Simulation summary

Co₄CuTi (F4̄3m) by PBEsol => lowest zone-centre optic mode frequency (negative when imaginary) 121.2 1/cm
Ba2DySbO6 (Fm-3m) by PBEsol => unit cell dimension a 8.415 angstrom, crystallographic density Dx 7.301 g/cm³, average nearest-neighbour interatomic distance 2.216 angstrom; vs lab value: a = 8.425 Å (neutron powder diffraction), density 7.259 g/cm³ (cubic)